DFT results

Task: estimate the BEEF-vdW result for KSrMoN₃ (space group Cc).
Answer: average volume per atom 20.0 Å³/atom

Q: What does DFT-r2SCAN give for RbCuPdSe₅ (space group P2₁/m)?
A: The average volume per atom is 25.9 Å³/atom.

Task: estimate the DFT-r2SCAN result for Cu3Sb (space group I4/mmm).
Answer: average volume per atom 16.1 Å³/atom

Task: estimate the DFT-r2SCAN result for Ba2PdH4 (space group I4/mmm).
Answer: average volume per atom 16.5 Å³/atom

Task: estimate the DFT-r2SCAN result for BaCu4S3 (space group Cmcm).
Answer: average volume per atom 17.9 Å³/atom
Experiment gives it a volume of 18.24 Å³/atom (diffraction).

Q: What does DFT-r2SCAN give for Zn₄SbPI₂ (space group I4̄)?
A: The average volume per atom is 28.4 Å³/atom.

Q: What does DFT-r2SCAN give for ThB₂C (space group Pmma)?
A: The average volume per atom is 12.4 Å³/atom.

Task: estimate the DFT (LDA) result for Ba2N3 (space group P-1).
Answer: average volume per atom 21.4 Å³/atom

Q: What does DFT-r2SCAN give for SrYbRh4 (space group F-43m)?
A: The average volume per atom is 18.1 Å³/atom.

Task: estimate the DFT-r2SCAN result for Na₃SbF₂ (space group P3̄m1).
Answer: average volume per atom 16.7 Å³/atom

Task: estimate the r2SCAN+rVV10 result for ZnBr₃Cl (space group P2₁/m).
Answer: average volume per atom 28.0 Å³/atom

Q: What does r2SCAN+rVV10 give for RbTaCl6 (space group F-43m)?
A: The average volume per atom is 30.1 Å³/atom.